Simulation summary

formula & space group & case & measured & functional & remark & result \\
\hline
Pb2ZrTiO6 & P4mm & -1.2% biaxial strain in the (001) plane & - & GLLB-SC & - & calculated smallest direct gap 3.825 eV \\
LaPdBiSb & P4/nmm & - & - & PBEsol & - & density of states within about 0.2 eV of the Fermi level 0.639 states/eV per atom \\
wurtzite ZnS & P6$_{3}$mc & -2.4% biaxial strain in the (11-20) plane & - & Stillinger-Weber (force field) & - & energy relative to the unstrained cell 8.080 meV/atom; mean in-plane stress, positive in tension -3.031 GPa \\
zirconium molybdenum nitride ZrMoN$_{2}$ & P$\bar{6}$m2 & - & - & MACE-MPA-0 (machine-learned potential) & without LO-TO splitting & highest zone-center phonon 443 cm-1 \\
LuZn$_{3}$PAs$_{2}$ & P$\bar{6}$m2 & - & - & PBE & - & electron effective mass 0.11 m_e \\
Cu-Ga-Al compound Cu$_{2}$GaAl$_{2}$ & P3m1 & at 4 GPa & - & PBEsol & - & volume 14.0 Å³/atom \\
GeSe & - & freestanding sheet & - & MS2 & - & calculated smallest direct gap 0.998 eV \\
RhCo & P-3m1 & -1% uniaxial strain along [11-20] & - & SevenNet-0 (machine-learned potential) & - & volume 12.7 Å³/atom \\
body-centered cubic Mo & - & - & density 10220 kg/m³ (>99% pure), a = 3.15 Å (bcc, 298 K) & PBEsol & - & density 10.38 g/cm³; mean distance to the nearest neighbour 2.711 Å; lattice constant a 3.131 Å; mean distance from the Mo site to its 8 nearest neighbours 2.711 Å \\
tantalum oxide Ta$_{2}$O$_{5}$ & I4/mmm & at 7.5 GPa & Ta2O5 (Pmmm) at ambient pressure: volume 12.73 Å³/atom (diffraction) & PBE & - & volume 17.9 Å³/atom \\
tantalum zirconium carbide TaZrC$_{2}$ & P4/mmm & - & - & MACE-MPA-0 (machine-learned potential) & - & shear modulus (Hill average) 218.6 GPa; Young's modulus (Hill average) 536.7 GPa; elastic constant C11 613.1 GPa; elastic constant C12 219.6 GPa; elastic constant C13 160.4 GPa; elastic constant C33 650.7 GPa \\
calcium telluride CaTe$_{2}$ & Pa$\bar{3}$ & - & - & PBE & - & density 4.462 g/cm³; mean distance to the nearest neighbour 2.932 Å; lattice constant a 7.603 Å; mean distance from the Ca site to its 6 nearest neighbours 3.205 Å \\